First-principles data

DFT-PBE run on trigonal GaScYN3 [P3m1, trigonal], keeping the YScInN3 lattice finished: calculated smallest direct gap = 1.682 eV
DFT-PBE run on Bi3V3N8 [Pm], -2.4% uniaxial strain along [100] finished: calculated smallest direct gap = 0.768 eV
r2SCAN+rVV10 run on Mg2ZrTiO6 [P4/mmm] finished: calculated smallest direct gap = 1.853 eV
GW (G0W0@PBE) run on WZ indium phosphide, +1% uniaxial deformation along [0001] finished: calculated smallest direct gap = 1.052 eV [observed: InP (P63mc): band gap 1.42 eV (nanostructure, 300 K, photoluminescence)]
DFT-PBE run on trigonal Al2ScN3 [P3m1, trigonal], +1% equibiaxial strain in (0001) finished: calculated smallest direct gap = 3.032 eV
DFT-PBEsol run on hexagonal AlBiLa2O6 [P-6m2, hexagonal] finished: calculated smallest direct gap = 2.758 eV
PBEsol+D3 run on ordered InSe0.5S0.5, free-standing 2D crystal, uniaxially strained in-plane by +4%, normal to a shortest lattice vector, remaining dimensions unchanged finished: calculated smallest direct gap = 1.552 eV
DFT (LDA) run on GeScSb3S7 [P3m1] finished: calculated smallest direct gap = 0.418 eV